Computed values

NaCa6O6(O2) (P2_1/c, monoclinic); r²SCAN+U (remark: the magnetic order is undecided); highest magnetic moment on any atom: 0.38 Bohr magnetons; magnetization: 0.06 T; E(lowest non-FM order) − E(FM): 0.0 meV per magnetic atom
Sc3RuBr4 (I4_1/a, tetragonal); r²SCAN+rVV10; highest magnetic moment on any atom: 0.11 Bohr magnetons; magnetization: 0.03 T; Fermi-level spin polarization magnitude: 68 %; E(lowest non-FM order) − E(FM): 5 meV per magnetic atom
Ti4Mo3Co (R-3m, rhombohedral); DFT-r2SCAN; highest magnetic moment on any atom: 0.80 Bohr magnetons; magnetization: 0.00 T; Fermi-level spin polarization magnitude: 0.00 %; E(lowest non-FM order) − E(FM): -4 meV per magnetic atom
GaIrO4 (Cmmm, orthorhombic); DFT-r2SCAN; highest magnetic moment on any atom: 0.70 Bohr magnetons; magnetization: 0.00 T; Fermi-level spin polarization magnitude: 0.00 %; E(lowest non-FM order) − E(FM): -68 meV per magnetic atom
MnHfMoO7 (P-3, trigonal); r²SCAN+U+rVV10 (remark: the magnetic order is undecided); highest magnetic moment on any atom: 2.63 Bohr magnetons; magnetization: 0.28 T; E(lowest non-FM order) − E(FM): 0.0 meV per magnetic atom
Sr5Mn5O13 (P4/m); r²SCAN+U; highest magnetic moment on any atom: 3.20 Bohr magnetons; magnetization: 0.00 T; E(lowest non-FM order) − E(FM): -24 meV per magnetic atom
Fe5Co2Ga (P4/mmm, tetragonal); DFT-r2SCAN (remark: the magnetic order is undecided); highest magnetic moment on any atom: 3.07 Bohr magnetons; magnetization: 2.09 T; Fermi-level spin polarization magnitude: 50 %; E(lowest non-FM order) − E(FM): 0.0 meV per magnetic atom
TiTa6V12WS38 (P1); DFT-r2SCAN (remark: the magnetic order is undecided); highest magnetic moment on any atom: 1.73 Bohr magnetons; magnetization: 0.14 T; E(lowest non-FM order) − E(FM): -2 meV per magnetic atom
Co2Be3Si (P4mm, tetragonal); DFT-r2SCAN (remark: the magnetic order is undecided); highest magnetic moment on any atom: 0.63 Bohr magnetons; magnetization: 0.13 T; Fermi-level spin polarization magnitude: 32 %; E(lowest non-FM order) − E(FM): 0.0 meV per magnetic atom
LiTi13Al26 (Pmmm, orthorhombic); DFT-r2SCAN; highest magnetic moment on any atom: 0.89 Bohr magnetons; magnetization: 0.02 T; Fermi-level spin polarization magnitude: 1 %; E(lowest non-FM order) − E(FM): 47 meV per magnetic atom
RuNbO4 (P-421m); DFT-r2SCAN; highest magnetic moment on any atom: 0.42 Bohr magnetons; magnetization: 0.00 T; E(lowest non-FM order) − E(FM): -4.6 meV per magnetic atom
Fe8Co8Ga5Te4 (P4/mmm); DFT-r2SCAN (remark: the magnetic order is undecided); highest magnetic moment on any atom: 2.96 Bohr magnetons; magnetization: 0.00 T; Fermi-level spin polarization magnitude: 0.00 %; E(lowest non-FM order) − E(FM): -2 meV per magnetic atom
NdPa2O6 (P-3m1, trigonal); DFT-r2SCAN (remark: 4f moments left out); highest magnetic moment on any atom: 0.36 Bohr magnetons; magnetization: 0.00 T; Fermi-level spin polarization magnitude: 0.00 %; E(lowest non-FM order) − E(FM): -15 meV per magnetic atom
thallium iridate pyrochlore; DFT-r2SCAN; highest magnetic moment on any atom: 0.45 Bohr magnetons; magnetization: 0.17 T; Fermi-level spin polarization magnitude: 97 %; E(lowest non-FM order) − E(FM): 7 meV per magnetic atom
Ag14Sb12O37 (Imm2, orthorhombic); DFT-r2SCAN (remark: the magnetic order is undecided); highest magnetic moment on any atom: 0.39 Bohr magnetons; magnetization: 0.01 T; Fermi-level spin polarization magnitude: 61 %; E(lowest non-FM order) − E(FM): 0.0 meV per magnetic atom
GdLuO3 (R-3, rhombohedral); DFT-r2SCAN; highest magnetic moment on any atom: 6.84 Bohr magnetons; magnetization: 0.00 T; E(lowest non-FM order) − E(FM): -3 meV per magnetic atom
Cu14MgO16 (P1, triclinic); r²SCAN+U+rVV10; highest magnetic moment on any atom: 0.64 Bohr magnetons; magnetization: 0.00 T; Fermi-level spin polarization magnitude: 0.00 %; E(lowest non-FM order) − E(FM): -46 meV per magnetic atom
MgIn14RuO24 (C2); DFT-r2SCAN (remark: the magnetic order is undecided); highest magnetic moment on any atom: 1.16 Bohr magnetons; magnetization: 0.05 T; E(lowest non-FM order) − E(FM): 0.0 meV per magnetic atom
Ni5Pd3 (P4/mmm, tetragonal); DFT-r2SCAN (remark: the magnetic order is undecided); highest magnetic moment on any atom: 0.89 Bohr magnetons; magnetization: 0.53 T; Fermi-level spin polarization magnitude: 69 %; E(lowest non-FM order) − E(FM): 2 meV per magnetic atom
CuAl3O6 (R-3, rhombohedral); DFT-r2SCAN (remark: the magnetic order is undecided); highest magnetic moment on any atom: 1.05 Bohr magnetons; magnetization: 0.27 T; E(lowest non-FM order) − E(FM): 0.0 meV per magnetic atom
BaNiIr (Imma, orthorhombic); DFT-r2SCAN; highest magnetic moment on any atom: 0.33 Bohr magnetons; magnetization: 0.06 T; Fermi-level spin polarization magnitude: 15 %; E(lowest non-FM order) − E(FM): 8 meV per magnetic atom
WReO6 (P6/mmm, hexagonal); DFT-r2SCAN (remark: the magnetic order is undecided); highest magnetic moment on any atom: 0.14 Bohr magnetons; magnetization: 0.03 T; Fermi-level spin polarization magnitude: 62 %; E(lowest non-FM order) − E(FM): 0.0 meV per magnetic atom
GdAg12Cd5InSn5Te12Se12 (C2, monoclinic); r²SCAN+rVV10 (remark: the magnetic order is undecided); highest magnetic moment on any atom: 6.98 Bohr magnetons; magnetization: 0.06 T; E(lowest non-FM order) − E(FM): 0.0 meV per magnetic atom
Fe2Ga2S5 (P-3m1, trigonal); r²SCAN+rVV10; highest magnetic moment on any atom: 3.35 Bohr magnetons; magnetization: 0.00 T
Na2Co3Fe3Se6 (P3); DFT-r2SCAN; highest magnetic moment on any atom: 3.21 Bohr magnetons; magnetization: 0.04 T; E(lowest non-FM order) − E(FM): -44 meV per magnetic atom
double perovskite Sr2CeIrO6; r²SCAN+U; highest magnetic moment on any atom: 0.48 Bohr magnetons; magnetization: 0.08 T; Fermi-level spin polarization magnitude: 100 %; E(lowest non-FM order) − E(FM): 5 meV per magnetic atom
LaCo2As2 (I4/mmm, tetragonal); DFT-r2SCAN; highest magnetic moment on any atom: 1.03 Bohr magnetons; magnetization: 0.27 T; Fermi-level spin polarization magnitude: 4 %; E(lowest non-FM order) − E(FM): 5 meV per magnetic atom [measured: net moment = 0.176 μB/atom (with 1.98 Co atoms per formula unit, at 10 K, from the magnetisation in a field, on a polycrystal)]
BaRhCu2Al2 (P4/nmm); DFT-r2SCAN; highest magnetic moment on any atom: 0.08 Bohr magnetons; magnetization: 0.00 T; Fermi-level spin polarization magnitude: 0.00 %; E(lowest non-FM order) − E(FM): -41 meV per magnetic atom
FeCoSn2 (P2/m); DFT-r2SCAN; highest magnetic moment on any atom: 2.83 Bohr magnetons; magnetization: 0.00 T; Fermi-level spin polarization magnitude: 0.00 %; E(lowest non-FM order) − E(FM): -23 meV per magnetic atom
ThMnAsN (P4/nmm, tetragonal); DFT-r2SCAN; highest magnetic moment on any atom: 3.89 Bohr magnetons; magnetization: 0.00 T; E(lowest non-FM order) − E(FM): -473 meV per magnetic atom
MnCoB2 (P-1); DFT-r2SCAN; highest magnetic moment on any atom: 2.15 Bohr magnetons; magnetization: 0.00 T; Fermi-level spin polarization magnitude: 0.00 %; E(lowest non-FM order) − E(FM): -8 meV per magnetic atom [measured: Co0.5Mn0.5B (alloy, Pnma): saturation moment per atom = 0.4245 μB (VSM)]
RuCu (Fd-3m, cubic); DFT-r2SCAN; highest magnetic moment on any atom: 0.78 Bohr magnetons; magnetization: 0.38 T; Fermi-level spin polarization magnitude: 19 %; E(lowest non-FM order) − E(FM): 24 meV per magnetic atom